Simulation summary

Task: estimate the MS2 result for ZrGeO4 (Pmn21) (+3% biaxial strain in the (100) plane).
Answer: calculated bandgap energy 1.92 eV

Task: estimate the r²SCAN result for LuLaMgO4 (I4mm) (at a pressure of 6 GPa).
Answer: calculated bandgap energy 3.33 eV

Task: estimate the rev-vdW-DF2 result for Al2Ga2N3P (Pmm2).
Answer: calculated bandgap energy 0.00 eV

Q: What does HSE give for ordered In0.25Ga0.75P (R3m) ((0001)-plane biaxial strain: +3%)?
A: The calculated bandgap energy is 1.55 eV.

Q: What does HSE give for ZrHfGe2O8 (I-4)?
A: The calculated bandgap energy is 5.72 eV.

Q: What does HSE give for ordered ZnS0.5Te0.5 (P3m1) ([1-100], [11-20] shear strain component = +3.38%)?
A: The calculated bandgap energy is 1.20 eV.
In experiments on unstrained ZnS0.5Te0.5 (alloy), the band gap is 2.36 eV.

Task: estimate the GGA-PBE result for Ca5CdO6 (Cm).
Answer: calculated bandgap energy 2.45 eV

Task: estimate the HSE06+D3(BJ)-ATM result for Y6InAlN8 (C2/m) (-0.75% uniaxial strain along [100]).
Answer: calculated bandgap energy 1.64 eV

Q: What does GGA-PBE give for BaNa4N2 (I4_1/amd) (at a pressure of 2 GPa)?
A: The calculated bandgap energy is 0.00 eV.

Task: estimate the revPBE result for a 2D sheet of ordered W0.5Mo0.5Te2 (biaxially strained in plane by +2%).
Answer: calculated bandgap energy 1.02 eV

Task: estimate the HSE result for ordered Al0.5In0.5N (P4/nmm) (with the lattice vectors of ScInN2).
Answer: calculated bandgap energy 1.40 eV
In the lab, Al0.5In0.5N (alloy, wurtzite, P63mc) shows an optical gap of 2.56 eV (film, sputtered on sapphire, degenerate n-type 10^20-10^21 cm-3, Burstein-Moss shifted).

Q: What does rSCAN give for CeGeO4 (C2/c) (on the lattice of CeHfO4)?
A: The calculated bandgap energy is 1.53 eV.

Task: estimate the r2SCAN+D3(BJ) result for t-tellurium ([1-100] axis strained uniaxially by +0.8%).
Answer: calculated bandgap energy 0.33 eV
Measurements on unstrained Te (P3121) find a band gap of 0.33 eV.

Task: estimate the GGA-PBEsol result for SnWS2Se2 (P3m1).
Answer: calculated bandgap energy 0.00 eV

Task: estimate the GW (G₀W₀@LDA) result for MgTe (magnesium telluride) (F-43m).
Answer: calculated bandgap energy 3.60 eV
Experimentally, it has a band gap of 3.5 eV (quoted in the Experimental column of Table 1).

Task: estimate the B3LYP result for wolframite-type nickel tungstate (spin-restricted).
Answer: calculated bandgap energy 0.00 eV
As measured, NiWO4 (monoclinic wolframite, P2/c) has a band gap of 3.0 eV (powder, 300 K, optical absorption).

Q: What does HSE give for VTiNb2S8 (Cm) ((001)-plane biaxial strain: +1%)?
A: The calculated bandgap energy is 0.00 eV.

Q: What does TPSS give for HgCdSeTe (P3m1) ((0001)-plane biaxial strain: -3%)?
A: The calculated bandgap energy is 0.00 eV.

Q: What does WC give for zircon-type ZrSiO4 ([001] axis strained uniaxially by -0.75%)?
A: The calculated bandgap energy is 4.55 eV.
As measured, unstrained ZrSiO4 (body-centred tetragonal, I41/amd) has a band gap of 6.5 eV (approximate).

Task: estimate the GLLB-SC result for ordered Ga0.625Al0.375N (Cm) (under uniaxial strain of +1.5% in the [001] direction, other dimensions fixed).
Answer: calculated bandgap energy 4.10 eV

Q: What does GGA-PBE give for ordered GaP0.25As0.75 (Pmm2)?
A: The calculated bandgap energy is 0.46 eV.
When GaP0.25As0.75 (alloy, F-43m) is measured, the band gap is 1.72 eV (film, photoluminescence).

Task: estimate the HSE06@PBE result for Sn2GeSi3N8 (Pm) (+1% biaxial strain in the (001) plane).
Answer: calculated bandgap energy 3.32 eV

Task: estimate the DFT-LDA result for Na6SbBi (P-6m2).
Answer: calculated bandgap energy 0.15 eV

Q: What does MS2 give for Bi4K2S7 (C2/c)?
A: The calculated bandgap energy is 1.56 eV.